Calculated properties

With PBEsol, we obtain for Ba3CoNb2O9 [P-3m1] (+6.75% shear strain between [0001] and [11-20]) an average nearest-neighbor distance ⟨d_NN⟩ of 2.125 Å, a shortest Nb–neighbor distance in the first coordination shell of 1.920 Å and a first-shell Nb bond distance (max.) of 2.109 Å.
Calculations on HfTa2Mn3 [I4/mmm, no. 139] (I4/mmm-ordered, unlike-pair fraction 67%) with PBEsol (remark: doubtful: the cells may be in different spin or electronic states, so their differences needn't come from the stated change) yield a net magnetic moment μ of 0.06 Bohr magnetons per atom.
Calculations on Ta7Pt6 [R-3m] with PBEsol yield a wavenumber of the lowest-lying optical phonon at the Brillouin zone centre (negative if imaginary) of 31.93 cm-1.
Calculations on Fe4Ni2GaPb [P-4m2, no. 115] with MS-B86bl (remark: doubtful: it includes the strain energy of another functional's geometry) yield a ΔE_f of 0.03 eV/atom.
Calculations on Bi2AsSe2 [C2/m] with rev-vdW-DF2 yield a calculated energy band gap of 0.00 eV.
With EAM (force field), we obtain for Ti5Pd [P4/mmm, no. 123] an average volume per atom of 17.5 Å³/atom.
Calculations on D024 TiPt3 ([0001], [11-20] shear strain component = +1.12%) with vdW-DF2 yield a density of states within about 0.4 eV of the Fermi energy of 0.618 states/eV per atom.
Calculations on C20H19NO4 [P-1, no. 2] with rVV10 yield an average volume per atom of 9.3 Å³/atom. Measurements on C20H19NO4 (P-1) find a volume of 9.79 Å³/atom (173 K, diffraction).
Calculations on ZnGaAlSe2TeS [P1, no. 1] with PET-OMAD-S+D3(BJ) (machine-learned potential) (remark: without LO-TO splitting) yield a highest-frequency Γ mode without LO–TO splitting of 431 cm-1.
Calculations on Zr6MnNi [I4/mmm, no. 139] with r2SCAN yield an average volume per atom of 19.6 Å³/atom.
Calculations on In6P3AsSb2 [P3m1, no. 156] with PET-MAD-S 1.6 (machine-learned potential) yield a wavenumber of the lowest-lying optical phonon at the Brillouin zone centre (negative if imaginary) of 26.46 cm-1.
Calculations on yttrium orthotantalate (YTaO4) [P21, no. 4] with PBEsol (remark: without LO-TO splitting) yield a highest-frequency Γ mode without LO–TO splitting of 786 cm-1. In the lab, YTaO4 (M fergusonite (monoclinic)) shows a highest zone-centre phonon of 825 cm⁻¹ (Raman-active modes only, Raman spectroscopy).
Calculations on Au2Cu3 [I4/mmm] with r2SCAN yield a ΔE_f of -0.04 eV/atom.
Calculations on Ag2Ir5 [I4/mmm, no. 139] with PET-OMat-S (machine-learned potential) yield a bulk modulus K of 210 GPa.
With LDA, we obtain for C4F12O5Sb2 [C2/c] (at 3 GPa) a calculated energy band gap of 3.90 eV.
Calculations on ordered Si0.5Sn0.5 [F-43m, no. 216] (under biaxial strain of +1.5% in the (111) plane, other dimensions fixed) with HSE06 yield a calculated energy band gap of 0.85 eV.
With r2SCAN, we obtain for BaSrCa4O6 [C2/m, no. 12] (remark: doubtful: it includes the strain energy of another functional's geometry) a ΔE_f of -3.07 eV/atom.
With PBEsol, we obtain for BaPr2Sc2O7 [I4/mmm, no. 139] an average volume per atom of 14.0 Å³/atom.
With PBEsol+DMFT, we obtain for manganese ditelluride (MnTe2) [R-3m, no. 166] a largest lasting magnetic moment of any d shell in the paramagnetic regime of 3.076 μB and an instantaneous d-shell moment (maximum over sites) of 3.315 μB.
Calculations on SrMg2Ir4Si4 [I-42m, no. 121] with PET-MAD-S 1.6 (machine-learned potential) yield a wavenumber of the lowest-lying optical phonon at the Brillouin zone centre (negative if imaginary) of 58.88 cm-1.
Calculations on Sr2LaNbO6 [C2/m] with r2SCAN0 yield a calculated energy band gap of 5.80 eV.
With rVV10, we obtain for C30H10F6N2O4S2 [P21/c, no. 14] (remark: without LO-TO splitting) a highest-frequency Γ mode without LO–TO splitting of 3150 cm-1.
With PBEsol, we obtain for Au2AgSn [P4/mmm, no. 123] a density of states within about 0.2 eV of the Fermi energy of 0.276 states/eV per atom, an average electron speed at the Fermi level of 10.12 10⁵ m/s, a VRH shear modulus G of 23.89 GPa, a Hill-averaged Young's modulus of 67.05 GPa, a c11 of 123.3 GPa and a c12 of 110.9 GPa.
Calculations on BaZnIn6 [P4/mmm, no. 123] with PBEsol yield an average volume per atom of 26.9 Å³/atom.
Calculations on CoPt3 [Pm-3m] (+1% uniaxial strain along [001]) with HSE06 yield a calculated energy band gap of 0.00 eV.
Calculations on chalcopyrite magnesium germanium diphosphide (+2% (001) biaxial strain) with r2SCAN yield an average volume per atom of 22.2 Å³/atom.
With PBEsol, we obtain for CoNi2CuSn4 [P3m1] (+2.25% shear strain between [0001] and [11-20]) a density of states within about 0.2 eV of the Fermi energy of 0.584 states/eV per atom, an elastic strain energy of 2.020 meV per atom and a tangential stress of 1.697 GPa.
With optB88-vdW, we obtain for indium orthotantalate (InTaO4) [Cmcm, no. 63] (-0.8% (001) biaxial strain) an average volume per atom of 15.0 Å³/atom. As measured, unstrained InTaO4 (P2/c) has a volume of 11.98 Å³/atom (diffraction).
Calculations on ordered CrSeCl0.5I0.5 [Pmm2, no. 25] with optB88-vdW yield a highest spin magnetic moment among all atomic sites of 2.999 μB.
Calculations on pyrochlore bismuth tin oxide [Fd-3m, no. 227] (+1% (110) biaxial strain) with PBEsol (remark: doubtful) yield a hole effective mass (harmonic mean over directions) of 3.176 m_e.
Calculations on WPd5Te [P4/mmm, no. 123] with HSE06 yield a calculated energy band gap of 0.00 eV.
Calculations on W2MoGe2Si4 [Fmm2, no. 42] ([001], [100] shear strain component = +4.5%) with PBEsol yield a density of states within about 0.2 eV of the Fermi energy of 0.149 states/eV per atom, an elastic strain energy of 12.19 meV per atom and a tangential stress of 6.174 GPa.